| Compound | Space group | System | Theory | Result | experiment |
|---|---|---|---|---|---|
| WMoSi4 | P4/mmm | - | Meep, on r2SCAN | polarization extinction ratio (PER) of the wire grid at 365 nm 50.7 dB; wire-grid polarizer transmittance at 365 nm 52 % | - |
| La2CuSbSe5 | Ima2 | - | r2SCAN+rVV10 | calculated E_g^dir 1.35 eV | - |
| Li₂LaGaSe₄ (110) surface | I4̄2m, #121 | - | r2SCAN | surface energy 0.49 J/m2 | - |
| CsSc(SeO₃)₂ (101) surface | Pnma, #62 | - | r2SCAN+rVV10 | surface energy 0.39 J/m2 | - |
| Be6SiO8 | P-42m | - | the RPA on the rivals' mixture (on r2SCAN's orbitals) | RPA energy relative to competing phases 67 meV per atom | - |
| K₂Na₂BeP₂ | R3̄m, #166 | - | r2SCAN | density ρ 1.68 g/cm^3; energy relative to competing phases 45 meV per atom; cohesive energy per atom 2.55 eV per atom | - |
| LaSbS₃ | P2₁/c, #14 | - | r2SCANh | static k value 21.8 | - |
| iron vanadate | I4₁md, #109 | - | r2SCAN+U | E_form -1.98 eV per atom | FeVO4 (P-1): formation enthalpy -277.72 kcal/mol (298 K) |
| Li₂TiO₂ | R3m, #160 | - | HSE06 with spin-orbit coupling where it matters, at 300 K | hole density-of-states effective mass (HSE06) 3.41 m_0 | - |
| iridium ditelluride | P2/m, #10 | - | LDA | mean atomic volume 23.3 Å^3/atom | IrTe2 (C2): volume 23.77 Å³/atom (100 K, diffraction) |
| C49 zirconium disilicide | - | spin-orbit: if heavy | r2SCAN | intrinsic (phonon-limited) resistivity along the easy transport direction at 300 K 12.41 μΩ·cm; ratio of the largest to the smallest principal resistivity 2.76; Ziman resistivity ρ_e-ph at T = 77 K (r²SCAN plus SOC correction, if any) 1.38 μΩ·cm; temperature coefficient of the phonon-limited resistivity at 300 K (r2SCAN, with any spin-orbit correction) 0.411 % per K; electron transport relaxation time τ_tr at 300 K (Drude model, r2SCAN, incl. any SOC correction) 20.7 fs; Drude plasma energy at the r2SCAN level, with any correction for the spin-orbit interaction 3.74 eV | - |
| Li4Zn3Al | P-4m2 | - | phonons alone in r2SCAN, at 300 K | electron mean free path λ at 300 K (r2SCAN, with any SOC correction) 13.4 nm; resistivity due to electron-phonon scattering at 300 K 8.22 μΩ·cm | - |
| Ba₇Bi₈O₂₄ | Pm3̄m, #221 | - | r2SCAN | mean atomic volume 16.6 Å^3/atom | - |
| Th2CF2 | P-3m1 | (0001) surface | r2SCAN | workfunction 2.77 eV | - |
| CsPt₉AgGeSb₂ | Amm2, #38 | - | r2SCAN | electrical resistivity at 300 K 34.2 μΩ·cm | - |
| β-strontium bromide | Fm3̄m, #225 | - | G₀W₀@r2SCAN (with r2SCAN's spin-orbit coupling added) | calculated direct bandgap E_g,dir (G0W0 with SOC) 6.94 eV; calculated minimum direct gap minus fundamental gap from G0W0 with spin-orbit coupling 0.30 eV | - |
| nickel monophosphide | Pbca, #61 | - | r2SCAN | density ρ 5.96 g/cm^3; energy relative to competing phases 17 meV per atom; cohesive energy per atom 4.49 eV per atom; total density of states (TDOS) at E_F 0.29 per eV per atom | - |
| Zr₃B₄S | P6₃/mmc, #194 | - | PBEsol | electrical resistivity at 300 K 9.2 μΩ·cm | - |
| In₄Te₂Se | Pnnm, #58 | - | r2SCAN+rVV10 | mean atomic volume 30.4 Å^3/atom | - |
| ZnSc₈Ti₉N₁₈ | P4/mmm, #123 | - | r2SCAN, from the optical spectrum | ω_p,intra 4.99 eV | - |
| o-hafnium oxide (100) surface | Pca2₁, #29 | - | r2SCAN | surface energy 1.70 J/m2 | - |
| Ag₃HgVO₄ | R3m, #160 | - | r2SCAN | bulk modulus B_0 76 GPa | - |
| Pt₃Ag₂CdH₂ | P4/mmm, #123 | - | PBEsol | magnetic moment 0.00 μB per atom | - |
| PbMnO3 | P63/mmc | - | r2SCAN+U | bulk modulus B_0 142 GPa | - |
| Cr₃Al₂Ge₄ | C2, #5 | - | r2SCAN | density ρ 6.59 g/cm^3; energy relative to competing phases 137 meV per atom; cohesive energy per atom 3.65 eV per atom; total density of states (TDOS) at E_F 0.18 per eV per atom | - |
| TaNiB₂ | Pnma, #62 | - | r2SCAN | mean atomic volume 9.5 Å^3/atom | volume 9.58 Å³/atom (diffraction) |
| Tb₅YN₄ | P3̄m1, #164 | - | PBEsol | mean atomic volume 18.1 Å^3/atom | - |
| MgHf₂N₃ | C2/m, #12 | - | r2SCAN | modulus of rigidity (G) 170 GPa; modulus of elasticity 410 GPa | - |
| Mn₂NiAl₂B₂ | P2/m, #10 | - | r2SCAN | magnetic moment 0.00 μB per atom | - |
| YPS | Pnma, #62 | - | phonons at Γ and the response to a field (r2SCAN) | zero-frequency dielectric constant ε(0) given to AMSET 18.0; effective polar optical phonon energy ħω_po 32 meV | - |
| Cd₅OS₄ | I4̄m2, #119 | - | Boltzmann equation in r2SCAN | relative coherence contribution to the lattice thermal conductivity at 300 K (BTE, r2SCAN) 1.98 %; max-to-min anisotropy ratio of the phonon thermal conductivity at 300 K from r²SCAN BTE calculations 1.56; smallest eigenvalue of the κ_L tensor at 300 K (r2SCAN-BTE) 4.38 W m-1 K-1; average phonon linewidth-to-frequency ratio at 300 K from the Boltzmann transport equation with r2SCAN 1.28 %; BTE-calculated mean phonon thermal conductivity κ_ph at 300 K using the r²SCAN functional 6.03 W m-1 K-1; r2SCAN orientationally averaged lattice thermal conductivity κ_lat for 50 nm grains at 300 K 2.8 W m-1 K-1 | - |
| HfZrSe₂ | P6̄m2, #187 | - | r2SCAN | E_form -1.44 eV per atom | - |